DFT results

GLLB-SC run on lithium hafnium tungsten oxide Li2HfWO6 in R3, No. 146, +3.6% uniaxial strain along [0001] finished: hole eff. mass (directional harmonic avg.) = 2.275 mₑ
DFT (r2SCAN) run on HfMoCSi in R3m finished: DOS near E_F (about ±0.2 eV) = 0.298 states/eV per atom, average band velocity magnitude at E_F = 3.603 10⁵ m/s
WC run on TiMoSe3Te, two-dimensional crystal, on the lattice of WMoSe3Te (remark: doubtful) finished: E_vac − E_F = 5.4 eV
PET-OMat-S (machine-learned potential) run on SnSi5C6 in P3m1, No. 156 (remark: without LO-TO splitting) finished: maximum zone-center phonon frequency (no LO-TO splitting) = 906 cm⁻¹
DFT (LDA) run on Pd3TeSe5 in P3m1, No. 156, on the lattice of Pt3TeSe5 finished: DOS near E_F (about ±0.2 eV) = 0.425 states/eV per atom
DFT (PBEsol) run on tantalum chromium carbide Ta2CrC3 in Immm, No. 71, -1% biaxial strain in the (001) plane finished: net spin moment = 0.3 μB/atom
DFT (r2SCAN) run on Au3In2Bi intermetallic in C2/m, No. 12 finished: calculated bandgap energy = 0.0 eV
DFT (PBEsol) run on PbH2 (lead dihydride) in P42/mnm, No. 136, at 16 GPa finished: softest optical mode frequency at q = 0 (negative if unstable) = -459.0 cm⁻¹
PET-MAD-S 1.6+D3(BJ) (machine-learned potential) run on spinel tin nitride finished: Hill shear modulus = 103.8 GPa, polycrystalline Young's modulus (Hill) = 263.8 GPa, elastic stiffness constant C11 = 281.7 GPa, elastic stiffness constant C12 = 146.3 GPa, elastic stiffness constant C44 = 138.3 GPa, Poisson's ratio (Voigt–Reuss–Hill average) = 0.270; vs experiment: shear modulus = 64 GPa (γ, spinel, nanoindentation)
DFT (PBE) run on CuPSe2 in R3m, No. 160 finished: formation energy from the elements = 0.0 eV per atom
PBE+D3(BJ) run on indium gallium selenide In3GaSe4 in P3m1, No. 156 finished: softest optical mode frequency at q = 0 (negative if unstable) = 18.58 cm⁻¹
SevenNet-l3i5+D3(BJ) (machine-learned potential) run on HfZr4O10 in I4/mmm, -1.5% biaxial strain in the (001) plane finished: V/N = 11 Å^3/atom
DFT (PBEsol) run on CrRh3 intermetallic in Pm-3m, No. 221 finished: softest optical mode frequency at q = 0 (negative if unstable) = 168.6 cm⁻¹
DFT (PBEsol) run on Ga3AlN4 in Amm2, at 1.5 GPa finished: electron band mass = 0.20 mₑ
PBE+D3(BJ) run on CdB2I8 in P-3m1, No. 164 finished: electron band mass = 0.71 mₑ
DFT (PBEsol) run on MgZn4O5 in Imm2, +1.2% uniaxial strain along [010] finished: calculated bandgap energy = 1.0 eV; vs experiment: Mg0.2Zn0.8O (wurtzite, P63mc): band gap = 3.58 eV (film, 300 K, UV-Vis transmittance and reflectance)
MACE-MPA-0 (machine-learned potential) run on hafnium molybdenum carbide Hf3MoC4 in Pm-3m, No. 221 finished: V/N = 12 Å^3/atom
PBE+D3(BJ) run on Li2Be2AsSb in P-6m2, No. 187 finished: electron band mass = 0.19 mₑ
rev-vdW-DF2 run on Ge4SSe2Te in Pm, +1.5% uniaxial strain along [010] finished: calculated direct gap E_g,dir = 0.584 eV
DFT (PBEsol) run on titanium tungsten silicide TiWSi4 in Amm2, No. 38, +2% uniaxial strain along [100] finished: calculated bandgap energy = 0.0 eV
MACE-MPA-0 (machine-learned potential) run on manganese vanadium nitride MnVN2 in R-3m, No. 166, -2% uniaxial strain along [11-20] finished: V/N = 8 Å^3/atom
hybrid DFT (HSE06) run on K2TaNbO6 in Fm-3m finished: calculated bandgap energy = 3.2 eV; vs experiment: KTa0.5Nb0.5O3 (alloy): band gap = 3.6 eV
DFT (PBE) run on HfSSe in P2/m, No. 10, +2.25% biaxial strain in the (100) plane finished: calculated bandgap energy = 0.6 eV
DFT (PBE) run on Ga7CCl12 in R-3, at 2 GPa finished: DOS near E_F (about ±0.4 eV) = 0.159 states/eV per atom
DFT (r2SCAN) run on zircon-type lutetium orthovanadate in I41/amd, No. 141, +1.5% uniaxial strain along [001] finished: hole eff. mass (directional harmonic avg.) = 5.727 mₑ, elastic strain energy = 2.314 meV atom⁻¹, uniaxial stress σ (positive in tension) = 3.820 GPa
PW91 run on B2 CoAl in Pm-3m finished: DOS near E_F (about ±0.2 eV) = 0.390 states/eV per atom, average band velocity magnitude at E_F = 3.363 10⁵ m/s
r²SCAN+rVV10 run on NbTiSe3Te in P3m1, No. 156 finished: V/N = 23 Å^3/atom
DFT (PBEsol) run on KLiH2S2 in P-4m2, No. 115, at 16 GPa finished: density ρ = 2.457 g cm⁻³, average nearest-neighbor distance = 1.734 angstrom, shortest K–X distance (X in the first shell) = 2.492 angstrom, d_max from K to its first coordination shell = 2.731 angstrom, relative volume change = -34.84 %
optB88-vdW run on lanthanum rhodium germanide LaRhGe3 in I4mm, No. 107, +1.5% biaxial strain in the (110) plane finished: V/N = 21 Å^3/atom
SevenNet-0 (machine-learned potential) run on Ag2Au2SSe in Amm2, No. 38 (remark: without LO-TO splitting) finished: maximum zone-center phonon frequency (no LO-TO splitting) = 256 cm⁻¹
DFT (PBE) run on calcium lanthanum bismuth oxide CaLaBi2O6 in Fm-3m, No. 225 finished: polycrystalline longitudinal sound velocity = 4.964 km s⁻¹, speed of sound (shear waves, polycrystal) = 2.444 km s⁻¹, elastic Debye temperature θ_D = 317.3 K
LDA (VWN) run on γ-zirconium monohydride in P42/mmc, No. 131 finished: DOS near E_F (about ±0.2 eV) = 0.558 states/eV per atom